MoMnO₄ in #65
functional: PBEsol
ρ: 5.965 g/cm3
avg. NN distance r_NN: 1.905 Å
cell length a: 6.424 Å
b-axis length: 6.611 Å
c: 2.817 Å
average of the 6 shortest interatomic distances from the Mo site: 1.972 Å
measured: MoMnO4 (monoclinic, C2/m): density = 4.05 g/cm³ (298 K)

RuNiAl₃ in #107
functional: PET-OMat-S (machine-learned potential)
shear modulus (VRH average): 89.82 GPa
Young's modulus (Voigt–Reuss–Hill average): 226.5 GPa
stiffness matrix element C11: 249.6 GPa
stiffness matrix element C12: 127.1 GPa
stiffness matrix element C13: 102.4 GPa
stiffness matrix element C33: 257.8 GPa

ZnSnAs₂ in #115
functional: PBEsol
Debye characteristic temperature from elastic data: 270.0 K
measured: ZnSnAs2 (I-42d): Debye temperature = 271 K (from data near 4 K, thermal conductivity)

rhombohedral Sb in R-3m, +6.75% shear strain between [0001] and [1-100]
functional: PET-OMat-S (machine-learned potential)
elastic strain energy: 10.20 meV per atom
shear stress τ: 1.478 GPa

LaMn2Ge2 in I4/mmm, spins alternating (100) planes
functional: PBEsol
electronic density of states near the Fermi level (within about 0.4 eV): 0.727 states/eV per atom
maximum local spin moment: 2.725 μB
energy relative to the FM-initialized state: -3.99 meV per Mn atom
measured: LaMn2Ge2 (I4/mmm): ordered moment = 3 μB (for Mn, 2 K, neutron diffraction)

ZrSi₂ in #225
functional: PBEsol
remark: doubtful: it includes the strain energy of another functional's geometry
energy relative to the Cmcm phase: 932.0 meV per atom

TiAlN2 in Pmmn
functional: MACE-MPA-0 (machine-learned potential)
ΔH_f: -1.43 eV atom⁻¹

Li₃TaNb₂O₉ in #8
functional: rSCAN
average electron effective mass: 0.81 mₑ

Y₂Ni₁₂As₇ in #174
functional: PBE
mean atomic volume: 13.9 Å^3/atom

TeSeMoO₉ in #38
functional: rSCAN
remark: doubtful
electronic density of states near the Fermi level (within about 0.4 eV): 0.221 states/eV per atom

HfC in #186, P63mc configuration 2 prior to optimization
functional: PBE
ΔE relative to P63mc (form 1): 33.65 meV per atom

Cd₃ZnO₄ in #12
functional: LDA
remark: doubtful: it includes the strain energy of another functional's geometry
E − E(C2/m ordering): -0.015 meV per atom